RPBE+D3 run on KLaO6Sn2 (Amm2, #38), +2% isotropic strain within the (010) plane finished: calculated direct band gap = 1.415 eV
HSE06@PBE run on ordered Mg0.5Zn0.5O (P-4m2, #115) finished: calculated direct band gap = 3.605 eV; vs lab value: Mg0.5Zn0.5O (alloy, P63mc): band gap = 4.5 eV (film)